Task: estimate the SevenNet-0 (machine-learned potential) result for Ba2 Hf1 O6 Ru1 in P4/mmm, #123 (remark: not the ground state).
Answer: polycrystalline shear modulus in the Voigt-Reuss-Hill approximation 77.18 GPa, isotropic Young's modulus in the Voigt–Reuss–Hill (VRH) scheme 198.3 GPa, elastic stiffness coefficient c<sub>11</sub> 258.9 GPa, elastic stiffness coefficient c<sub>12</sub> 97.27 GPa, elastic stiffness coefficient c<sub>13</sub> 100.4 GPa and elastic stiffness coefficient c<sub>33</sub> 266.8 GPa

Task: estimate the PET-OMat-S (machine-learned potential) result for ThP2 in Pnma.
Answer: polycrystalline shear modulus in the Voigt-Reuss-Hill approximation 62.24 GPa, isotropic Young's modulus in the Voigt–Reuss–Hill (VRH) scheme 154.1 GPa, ν (Hill average) 0.238, aggregate compressional wave velocity V<sub>P</sub> 4.915 km s⁻¹, speed of sound (shear waves, polycrystal) 2.882 km s⁻¹ and Θ<sub>D</sub> (elastic) 340.9 K

Q: What does MACE-MPA-0 (machine-learned potential) give for Cs<sub>2</sub>AgCuO<sub>2</sub> in No. 12?
A: The polycrystalline shear modulus in the Voigt-Reuss-Hill approximation is 5.45 GPa and the isotropic Young's modulus in the Voigt–Reuss–Hill (VRH) scheme is 14.85 GPa.

Q: What does PET-OMat-S (machine-learned potential) give for ordered AlAs<sub>0.5</sub>Sb<sub>0.5</sub> in No. 160?
A: The polycrystalline shear modulus in the Voigt-Reuss-Hill approximation is 32.46 GPa, the isotropic Young's modulus in the Voigt–Reuss–Hill (VRH) scheme is 81.82 GPa, the elastic stiffness coefficient c<sub>11</sub> is 104.7 GPa, the elastic stiffness coefficient c<sub>12</sub> is 34.60 GPa, the elastic stiffness coefficient c<sub>13</sub> is 29.56 GPa and the elastic stiffness coefficient c<sub>33</sub> is 115.1 GPa.

Task: estimate the SevenNet-0 (machine-learned potential) result for Li4AlTaO6 in Amm2.
Answer: polycrystalline shear modulus in the Voigt-Reuss-Hill approximation 44.13 GPa and isotropic Young's modulus in the Voigt–Reuss–Hill (VRH) scheme 112.2 GPa

Q: What does DFT-PBEsol give for HfZrTiGeO<sub>8</sub> in No. 3?
A: The polycrystalline shear modulus in the Voigt-Reuss-Hill approximation is 50.94 GPa, the isotropic Young's modulus in the Voigt–Reuss–Hill (VRH) scheme is 140.1 GPa, the maximum zone-centre vibrational frequency of the computational cell is 816.1 1/cm, the HfZrTi<sub>2</sub>O<sub>8</sub>–HfZrGe<sub>2</sub>O<sub>8</sub> mixing energy (P2 endmembers as reference) is -3.236 meV atom⁻¹, the ν (Hill average) is 0.376 and the aggregate compressional wave velocity V<sub>P</sub> is 6.663 km s⁻¹.

Q: What does SevenNet-0 (machine-learned potential) give for HfPbGeSiO8 in P-1?
A: The polycrystalline shear modulus in the Voigt-Reuss-Hill approximation is 90.03 GPa, the isotropic Young's modulus in the Voigt–Reuss–Hill (VRH) scheme is 233.5 GPa, the maximum zone-centre vibrational frequency of the computational cell is 761.8 1/cm, the Hf<sub>2</sub>GeSiO<sub>8</sub>–Pb<sub>2</sub>GeSiO<sub>8</sub> mixing energy (C2/m endmembers as reference) is 7.777 meV atom⁻¹, the ν (Hill average) is 0.297 and the aggregate compressional wave velocity V<sub>P</sub> is 6.383 km s⁻¹.

Task: estimate the SevenNet-l3i5 (machine-learned potential) result for Cs<sub>2</sub>PbSnI<sub>5</sub>Br in No. 47.
Answer: polycrystalline shear modulus in the Voigt-Reuss-Hill approximation 6.60 GPa, isotropic Young's modulus in the Voigt–Reuss–Hill (VRH) scheme 17.72 GPa and maximum zone-centre vibrational frequency of the computational cell 114.2 1/cm

Q: What does PET-OMat-S+D3(BJ) (machine-learned potential) give for Sc6In2GaN9 in P-31m?
A: The polycrystalline shear modulus in the Voigt-Reuss-Hill approximation is 118.9 GPa, the isotropic Young's modulus in the Voigt–Reuss–Hill (VRH) scheme is 297.1 GPa, the maximum zone-centre vibrational frequency of the computational cell is 635.4 1/cm, the Sc<sub>2</sub>GaN<sub>3</sub>–Sc<sub>2</sub>InN<sub>3</sub> mixing energy (P-3m1 endmembers as reference) is 10.67 meV atom⁻¹, the ν (Hill average) is 0.250 and the aggregate compressional wave velocity V<sub>P</sub> is 7.953 km s⁻¹.

Q: What does PET-OMat-S (machine-learned potential) give for Zn5SSe2Te2 in Cm?
A: The polycrystalline shear modulus in the Voigt-Reuss-Hill approximation is 25.41 GPa, the isotropic Young's modulus in the Voigt–Reuss–Hill (VRH) scheme is 65.39 GPa, the ν (Hill average) is 0.287, the aggregate compressional wave velocity V<sub>P</sub> is 4.080 km s⁻¹, the speed of sound (shear waves, polycrystal) is 2.232 km s⁻¹ and the Θ<sub>D</sub> (elastic) is 252.9 K.

Q: What does DFT-r2SCAN give for NaLiNb<sub>2</sub>O<sub>6</sub> in No. 146?
A: The polycrystalline shear modulus in the Voigt-Reuss-Hill approximation is 41.55 GPa, the isotropic Young's modulus in the Voigt–Reuss–Hill (VRH) scheme is 107.5 GPa, the elastic stiffness coefficient c<sub>11</sub> is 218.5 GPa, the elastic stiffness coefficient c<sub>12</sub> is 111.6 GPa, the elastic stiffness coefficient c<sub>13</sub> is 25.94 GPa and the elastic stiffness coefficient c<sub>33</sub> is 107.3 GPa.

Task: estimate the PET-OMAD-S (machine-learned potential) result for CsRb3Cl2Br2 in I4/mmm.
Answer: polycrystalline shear modulus in the Voigt-Reuss-Hill approximation 7.11 GPa, isotropic Young's modulus in the Voigt–Reuss–Hill (VRH) scheme 18.28 GPa, maximum zone-centre vibrational frequency of the computational cell 116.9 1/cm, Cs<sub>2</sub>ClBr–Rb<sub>2</sub>ClBr mixing energy (P4/mmm endmembers as reference) 2.779 meV atom⁻¹, ν (Hill average) 0.285 and aggregate compressional wave velocity V<sub>P</sub> 2.688 km s⁻¹

Task: estimate the AM05 result for Zn<sub>2</sub>SO in No. 115.
Answer: polycrystalline shear modulus in the Voigt-Reuss-Hill approximation 36.22 GPa, isotropic Young's modulus in the Voigt–Reuss–Hill (VRH) scheme 96.95 GPa, ZnO–ZnS mixing energy (F-43m endmembers as reference) 96.40 meV atom⁻¹, ν (Hill average) 0.338, aggregate compressional wave velocity V<sub>P</sub> 5.525 km s⁻¹ and speed of sound (shear waves, polycrystal) 2.731 km s⁻¹

Q: What does DFT-PBEsol give for 3C-SiC in F-43m?
A: The polycrystalline shear modulus in the Voigt-Reuss-Hill approximation is 185.5 GPa, the isotropic Young's modulus in the Voigt–Reuss–Hill (VRH) scheme is 435.5 GPa, the elastic stiffness coefficient c<sub>11</sub> is 389.6 GPa, the elastic stiffness coefficient c<sub>12</sub> is 139.3 GPa, the elastic stiffness coefficient c<sub>44</sub> is 241.5 GPa and the ν (Hill average) is 0.174.
When it is measured, the shear modulus is 168.3 GPa (β, cubic), the Young's modulus is 480 GPa (β, zincblende), the C11 is 390 GPa (cubic), the C12 is 136 GPa (3C), the C44 is 236 GPa and the Poisson's ratio is 0.17 (3C, 298 K, isotropic aggregate average from single-crystal elastic constants).

Task: estimate the DFT-PBEsol result for zinc-blende CdTe in F-43m.
Answer: polycrystalline shear modulus in the Voigt-Reuss-Hill approximation 13.89 GPa, isotropic Young's modulus in the Voigt–Reuss–Hill (VRH) scheme 37.49 GPa, elastic stiffness coefficient c<sub>11</sub> 52.61 GPa, elastic stiffness coefficient c<sub>12</sub> 35.93 GPa, elastic stiffness coefficient c<sub>44</sub> 19.55 GPa and ν (Hill average) 0.349
Measurements on it find a shear modulus of 14.2 GPa, a Young's modulus of 38.4 GPa, a C11 of 53.3 GPa (single crystal, 293 K, ultrasonic), a C12 of 36.5 GPa (zinc blende), a C44 of 19.94 GPa (zincblende, 298 K) and a Poisson's ratio of 0.41 (zincblende).

Q: What does PBE+D3 give for BiSbSTe<sub>2</sub> in No. 12?
A: The polycrystalline shear modulus in the Voigt-Reuss-Hill approximation is 16.54 GPa and the isotropic Young's modulus in the Voigt–Reuss–Hill (VRH) scheme is 41.05 GPa.